VIrGa (P-62m, #189), (10-10) facet, 12.4 Å thick film / PBEsol+DMFT (remark: doubtful: the result may owe much to the strain of another method's geometry) / largest lasting moment of a d shell in the paramagnet 0.846 μB / largest instantaneous moment of a d shell 2.098 μB / mass enhancement of the quasiparticles 1.443
LiZrPtGa (F-43m, #216), (110) facet, 8.9 Å thick film / DFT-HSE06 (remark: doubtful: it includes the strain energy of another functional's geometry) / surface energy 1.81 J/m²
Ti4IrAu (P4/mmm, #123), (101) facet, 11.6 Å thick film / vdW-DF-C09 / computed band gap 0.00 eV
RhPt2Cu8 (C2/m, #12) / DFT-PBEsol / density of states within about 0.4 eV of the Fermi level 0.579 states/eV per atom / shear modulus (Hill average) 60.99 GPa / Young's modulus (Hill average) 166.0 GPa / Poisson's ratio (Hill average) 0.360 / longitudinal speed of sound in a polycrystal 4.773 km/s / transverse speed of sound in a polycrystal 2.229 km/s
Ga2SbBi (P-4m2) / HSEsol / computed gap between filled and empty levels 0.200 eV
TiMnIrGe (F-43m, #216), neutral vacancy on the Ir sublattice (VIr), calculated in a cell of 32 atoms / DFT-HSE06 / computed gap between filled and empty levels 0.165 eV / net spin moment of the cell 3 μB / largest spin moment on one atom 3.991 μB
CaPdZn2Ge (C2), Al substituting for Zn (5-fold site), 1 in 10 / BLYP (remark: doubtful: it includes the strain energy of another functional's geometry) / substitution energy -0.29 eV
MgO8Cl2 (P21/c, #14), substitutional S impurity at the O site (SO) (site 4 of 4), 1-in-32 replacement / DFT-HSE06 / computed widest gap near the Fermi level 5.199 eV / computed gap between filled and empty levels 5.199 eV
In4Ga3N7 (Cm, #8), substitutional Hg impurity at the In site (HgIn) (site 3 of 4), 1-in-12 replacement / DFT-HSE06 / computed widest gap near the Fermi level 0.542 eV / computed gap between filled and empty levels 0.000 eV
Ba3SrNb2O9 (P-3m1, #164), substitutional Re impurity at the Nb site (ReNb), dopant: Re, 25% / DD-RSH-CAM (remark: doubtful: differences from other cells or methods may come from unequal k-meshes, smearings or other settings) / largest spin moment on one atom 1.084 μB
Sr2PdAu5Ga2 (P4mm, #99) / DFT (LDA) / density of states within about 0.4 eV of the Fermi level 0.372 states/eV per atom
Sr3Fe2SnO9 (P-3, #147), neutral antisite Sn on the Fe sublattice (SnFe), calculated in a cell of 45 atoms / r2SCAN+rVV10 / density of states within about 0.4 eV of the Fermi level 0.058 states/eV per atom / spin polarisation near the Fermi level 87.55 % / net spin moment of the cell 20 μB / largest spin moment on one atom 3.489 μB
In7As3Sb4 (C2/m, #12), substitutional Sn impurity at the In site (SnIn) (next to 1 As and 5 Sb), 1-in-21 replacement / mBEEF / density of states within about 0.4 eV of the Fermi level 0.504 states/eV per atom
K2InBiCl6 (R3, #146), neutral vacancy on the K sublattice (VK) (site 2 of 2), calculated in a cell of 30 atoms / DFT-HSE06 / computed gap between filled and empty levels 0.000 eV
Hf4NbC5 (I4/m, #87), substitutional W impurity at the Nb site (WNb), 1-in-4 replacement / r2SCAN+SOC / density of states within about 0.4 eV of the Fermi level 0.219 states/eV per atom
NiCu2Al2, (010) surface slab, t_film ≈ 7 Å, surface ∥ parent {001}_tet, Sn replacing the outermost Al / DFT-PBEsol / mean distance to the nearest neighbour 2.487 Å / height between the outermost atoms 6.286 Å / distance from a replaced site to the nearest atom of the rest of the film 2.598 Å
MgHg2ZnTe4 (R3m, #160), (11-20) facet, 6.8 Å thick film / DFT-PBEsol / ionization potential 5.13 eV
Cu2CdSiS4 (Pmn21), Ta substituting for Cd, 1 in 4 / GW (G0W0 from r2SCAN) / computed widest gap near the Fermi level 0.710 eV / computed gap between filled and empty levels 0.516 eV [measured: undoped Cu2CdSiS4 (Pmn21): optical gap = 2.52 eV (at an unstated temperature, by diffuse reflectance spectroscopy)]
Hf2PtS6 (P-3m1, #164), neutral vacancy on the Hf sublattice (VHf), calculated in a cell of 36 atoms / DSH / computed widest gap near the Fermi level 0.423 eV / computed gap between filled and empty levels 0.000 eV
Y3Zn2Ga (P-3m1, #164) / PET-MAD-S 1.6 (machine-learned potential) / volume 22.7 Å³ per atom
Nb2O2F3 (C2/c, #15), substitutional Cl impurity at the O site (ClO), 1-in-8 replacement / DFT-r2SCAN / density of states within about 0.4 eV of the Fermi level 0.304 states/eV per atom
Zr3Co2Au (P4/mmm, #123), neutral antisite Zr on the Co sublattice (ZrCo), pure-element reservoirs, 24-atom supercell / DFT-r2SCAN (remark: doubtful: it includes the strain energy of another functional's geometry) / defect formation energy 2.73 eV
Ba5Bi3O (Fmmm), neutral Bi vacancy (site 2 of 3), 36-atom cell / DFT-r2SCAN / mean outward shift of the defect site's first shell of neighbours 0.126 Å / largest shift of a host atom 0.501 Å
Nb2Pt (P4/nmm, #129) / MACE-MPA-0 (machine-learned potential) / elastic constant C44 67.67 GPa / Poisson's ratio (Hill average) 0.341 / longitudinal speed of sound in a polycrystal 4.967 km/s / transverse speed of sound in a polycrystal 2.438 km/s / elastic Debye temperature 315.5 K